Computed values

When NiV (P4/nmm) is calculated with DFT-PBEsol, the bulk modulus is 225 GPa.

We ran PET-OMat-S (machine-learned potential) on Ni5Pt6Si (Cmmm) and found that its bulk modulus is 216 GPa.

When InSc2Y3N6 (Pmm2) is calculated with DFT-r2SCAN, the bulk modulus is 183 GPa.

When Ga2Pt4HfY (P-6m2) is calculated with PET-OMat-S (machine-learned potential), the bulk modulus is 147 GPa.

When PdPtTe2Se2 (P21/c) is calculated with DFT-PBEsol, the bulk modulus is 108 GPa.

We ran Hartree-Fock on Ca2C3 (Pnnm) and found that its bulk modulus is 62 GPa. In the lab, Ca2C3 (monoclinic C2/m) shows a bulk modulus of 84 GPa (synchrotron powder XRD on decompression).

When BaRa3Te4 (Pm-3m) is calculated with DFT-PBEsol, the bulk modulus is 31 GPa.

When ZnCuNiY (R3m) is calculated with DFT-PBEsol, the bulk modulus is 94 GPa.